compound, symmetry, method, result, experimental value
Ba₃Ti₃O₆(BO₃)₂, No. 189, r2SCAN, gap slope with pressure 19.5 meV/GPa; calculated gap slope with log volume -2.94 eV; calculated least direct gap slope with log volume -4.26 eV; hydrostatic bulk modulus 151 GPa, -
ZnNiAlO₄, No. 15, r2SCAN+U, gap slope with pressure 1.8 meV/GPa; calculated gap slope with log volume -0.35 eV; calculated least direct gap slope with log volume -0.67 eV; log moment slope with log volume 1.04; hydrostatic bulk modulus 200 GPa, -
CaS (calcium monosulfide), No. 194, r2SCAN, gap slope with pressure -27.0 meV/GPa; calculated gap slope with log volume 1.63 eV; calculated least direct gap slope with log volume 1.48 eV; hydrostatic bulk modulus 60.3 GPa, "CaS (oldhamite, Fm-3m): bulk modulus 56.7 GPa (XRD under pressure)"
BaLaGaO4, P21/m, r2SCAN, gap slope with pressure 62.5 meV/GPa; calculated gap slope with log volume -3.53 eV; calculated least direct gap slope with log volume -3.53 eV; hydrostatic bulk modulus 56.4 GPa, -
KBS₂O₈, No. 130, r2SCAN, gap slope with pressure 115 meV/GPa; calculated gap slope with log volume -2.94 eV; calculated least direct gap slope with log volume -2.94 eV; hydrostatic bulk modulus 25.5 GPa, -
AgAlSiSe4, I-4, r2SCAN+rVV10, gap slope with pressure 92.2 meV/GPa; calculated gap slope with log volume -3.81 eV; hydrostatic bulk modulus 41.3 GPa, -
SrYCuSeS2, Cmcm, r2SCAN, gap slope with pressure 0.2 meV/GPa; calculated gap slope with log volume -0.01 eV; calculated least direct gap slope with log volume -0.57 eV; hydrostatic bulk modulus 51.4 GPa, -
Cs2AsOF5, I4mm, r2SCAN, gap slope with pressure 2.3 meV/GPa; calculated gap slope with log volume -0.04 eV; calculated least direct gap slope with log volume -0.26 eV; hydrostatic bulk modulus 18.3 GPa, -
CsAc(CO₃)₂, No. 15, r2SCAN, gap slope with pressure 78.7 meV/GPa; calculated gap slope with log volume -3.22 eV; calculated least direct gap slope with log volume -3.51 eV; hydrostatic bulk modulus 40.9 GPa, -
CuTe₂I, No. 14, r2SCAN+rVV10, gap slope with pressure -31.1 meV/GPa; calculated gap slope with log volume 0.56 eV; calculated least direct gap slope with log volume 0.01 eV; hydrostatic bulk modulus 17.9 GPa, -
BiI3, P-31m, r2SCAN+rVV10, gap slope with pressure -163 meV/GPa; calculated gap slope with log volume 1.85 eV; calculated least direct gap slope with log volume 1.85 eV; hydrostatic bulk modulus 11.3 GPa, "BiI3 (trigonal BiI3-type (hR24), R-3): bulk modulus 11.7 GPa (high-pressure powder XRD)"
MgSeO₃ (magnesium selenite), No. 62, r2SCAN, gap slope with pressure -6.9 meV/GPa; calculated gap slope with log volume 0.64 eV; calculated least direct gap slope with log volume 0.35 eV; hydrostatic bulk modulus 93.2 GPa, -
Ba₂ZrOSe₃, No. 71, r2SCAN+rVV10, gap slope with pressure -14.1 meV/GPa; calculated gap slope with log volume 0.93 eV; calculated least direct gap slope with log volume 0.93 eV; hydrostatic bulk modulus 66.4 GPa, -
Mn2(SO4)3, R-3, r2SCAN+U, gap slope with pressure 0.9 meV/GPa; calculated gap slope with log volume -0.04 eV; calculated least direct gap slope with log volume 0.00 eV; log moment slope with log volume 0.30; hydrostatic bulk modulus 44.0 GPa, -
C11H10Cl2CuIN2S2, P-1, r2SCAN+rVV10, gap slope with pressure -43.2 meV/GPa; calculated gap slope with log volume 0.48 eV; calculated least direct gap slope with log volume 0.44 eV; hydrostatic bulk modulus 11.2 GPa, -
ordered ZrSe₁.₅S₁.₅, No. 6, r2SCAN+rVV10, gap slope with pressure -49.6 meV/GPa; calculated gap slope with log volume 1.64 eV; calculated least direct gap slope with log volume 1.10 eV; hydrostatic bulk modulus 33.1 GPa, -